Crystal; Space group; System; Method; Result; experimental value
Mg2Pb2SnS5; R3m, No. 160; at 1 GPa; r²SCAN; "unit-cell parameter a 3.944 Å; c-axis lattice parameter 49.64 Å; calculated density 5.527 g/cm3; ⟨dNN⟩ 2.758 Å; shortest Pb–neighbor distance in the first coordination shell 2.926 Å; first-shell Pb bond distance (max.) 2.959 Å"; -
sudovikovite (PtSe2); -; +1% uniaxial strain along [11-20]; r²SCAN+D3(BJ); "unit-cell parameter a 3.733 Å; c-axis lattice parameter 5.178 Å; calculated density 9.326 g/cm3; ⟨dNN⟩ 2.512 Å; shortest Pt–neighbor distance in the first coordination shell 2.512 Å; first-shell Pt bond distance (max.) 2.519 Å"; "unstrained PtSe2 (1T, P-3m1): a = 3.728, c = 5.081 Å; unstrained PtSe2 (P-3m1): density = 9.53 g/cm³"
NaMgCuF6; P312, No. 149; -; r²SCAN; "unit-cell parameter a 5.110 Å; c-axis lattice parameter 4.857 Å; calculated density 3.399 g/cm3; ⟨dNN⟩ 1.950 Å"; -
Cs2Li3I5; C2/m, No. 12; -; GGA-PBEsol; "unit-cell parameter a 16.51 Å; b lattice parameter 4.652 Å; c-axis lattice parameter 10.74 Å; calculated density 4.102 g/cm3; ⟨dNN⟩ 2.957 Å; conventional-cell β 115.2 degrees"; a = 16.668, b = 4.721, c = 10.987 Å (on the paper's own axes)
MgCu2GeTe4; I-42m, No. 121; at 4 GPa; r²SCAN; "unit-cell parameter a 6.037 Å; c-axis lattice parameter 11.67 Å; calculated density 5.737 g/cm3; ⟨dNN⟩ 2.552 Å; shortest Ge–neighbor distance in the first coordination shell 2.586 Å; first-shell Ge bond distance (max.) 2.586 Å"; -
Ga2SeTe2; Cc, No. 9; -; r²SCAN; "unit-cell parameter a 12.45 Å; b lattice parameter 7.105 Å; c-axis lattice parameter 7.971 Å; calculated density 5.187 g/cm3; ⟨dNN⟩ 2.474 Å; conventional-cell β 120.7 degrees"; -
BaLa2Se3; P-3m1, No. 164; -; r²SCAN; "unit-cell parameter a 4.407 Å; c-axis lattice parameter 10.97 Å; calculated density 5.869 g/cm3; ⟨dNN⟩ 3.100 Å; shortest La–neighbor distance in the first coordination shell 3.049 Å; first-shell La bond distance (max.) 3.099 Å"; -
ZrSiC2; P3m1, No. 156; -; r²SCAN; "unit-cell parameter a 3.378 Å; c-axis lattice parameter 5.410 Å; calculated density 4.452 g/cm3; ⟨dNN⟩ 1.954 Å; shortest Si–neighbor distance in the first coordination shell 1.852 Å; first-shell Si bond distance (max.) 2.016 Å"; -